Crystal & Space group & Case & lab value & Functional & Calculated Eg (direct) [eV] \\
\hline
rocksalt EuS & Fm-3m & - & - & PBE0 & 1.67 \\
NaV2O4 (sodium vanadium oxide) & C2/c & - & - & DFT (PBEsol) & 0.19 \\
Ca2InNbO6 (calcium indium niobium oxide) & P2_1/c & - & - & revPBE+D3 & 3.68 \\
perovskite TiEuO3 & Pm-3m & - & - & r²SCANh & 0.21 \\
rock-salt LiBr & Fm-3m & on the r2SCAN structure & band gap 7.9 eV & an optimally tuned hybrid with spin-orbit coupling & 7.77 \\
haydeeite (Cu3MgO6H6Cl2) & - & - & - & vdW-DF-cx & 0.91 \\
alpha-Bi2O3 & - & on the r2SCAN structure & Bi2O3 (β, tetragonal, P-421c): band gap 2.58 eV & HSE06 hybrid DFT & 3.59 \\
pyrochlore Ti2Y2O7 & - & on the r2SCAN structure & - & HISS & 5.32 \\
KZn4(BO3)3 & P2/c & - & - & HSE06 hybrid DFT & 4.72 \\
rocksalt AgCl & Fm-3m & on the r2SCAN structure & smallest direct gap 5.1 eV (roughly, at an unstated temperature, from the absorption edge) & LC-ωPBE & 9.93 \\
La3CuGeSe7 & P63 & - & band gap 2.0 eV (hexagonal, approximate value) & AM05 & 1.26 \\
KNb3O8 & Cmcm & on the r2SCAN structure & - & mBJ & 3.67 \\
LiNO3 & R-3c & - & - & MS2 & 3.94 \\
Li2Mo2O5(SeO3)2 & Pmn21 & on the r2SCAN structure & - & r²SCANh & 3.50 \\
tetragonal scheelite BiVO4 & I41/a & on the r2SCAN structure & - & r²SCANh & 3.20 \\
H3PO4 & P2_1/c & - & - & MS2 & 6.40 \\
erlichmanite (OsS2) & - & on the r2SCAN structure & - & QSGW with the vertex & 1.32 \\
AgCd2GaS4 & Pmn21 & on the r2SCAN structure & band gap 2.28 eV (single crystal, 297 K, optical absorption edge) & HLE17 & 2.09 \\
LiSrAl3N4 & P-1 & on the r2SCAN structure & - & DD-r²SCANH with spin-orbit coupling & 5.21 \\
tellurantimony (Sb2Te3) & - & on the r2SCAN+rVV10 structure & - & G0W0@HSE06 & 0.50 \\
PbB4O7 & Pmn2_1 & - & - & vdW-DF2 & 4.75 \\
SnGeS3 & P2_1/c & on the r2SCAN+rVV10 structure & band gap 2.23 eV & QSGW & 3.06 \\
zircon-type ZrSiO4 & - & on the r2SCAN structure & - & G0W0@PBE & 7.40 \\
Na2ZnSn2S6 (sodium zinc tin sulfide) & Fdd2 & - & band gap 2.71 eV (orthorhombic) & r²SCAN, corrected for spin-orbit coupling & 2.20 \\